Calculated properties

Formula & Symmetry & Case & measured & Theory & Remark & Result \\
\hline
FeB2 & Pnma & - & FeB2 (P6/mmm): volume 8.12 Å³/atom (diffraction) & DFT (r2SCAN) & - & mean atomic volume 7.1 Å3/atom \\
L10 NiFe & P4/mmm & (110) slab, 7.0 Å film & - & WC & doubtful: it includes the strain energy of another functional's geometry & E_surf 2.76 J/m2 \\
Co2GeSi & P21 & (001) surface, 13.5 Å film & - & DFT-PBE & - & WF 4.49 eV \\
CuPt-ordered InAlP2 & - & (11-20) slab, 4.0 Å film & - & HSE03 & - & ionization energy 6.07 eV \\
beta-Ge3N4 & P63/m & (0001) surface, 4.6 Å film & - & MACE-MPA-0 (machine-learned potential) & - & E_surf 1.72 J/m2 \\
orthorhombic NiGe & Pnma & (010) surface, 6.9 Å film & - & DFT-PBE & - & DOS near EF (about ±0.4 eV) 0.525 states/eV per atom \\
Cd2HgS2Se & P3m1 & - & - & Stillinger-Weber (force field) & without LO-TO splitting & top zone-centre optical mode 359 cm⁻¹ \\
HfTiS2Se2 & - & sheet & - & DFT-PBEsol & - & WF 5.54 eV \\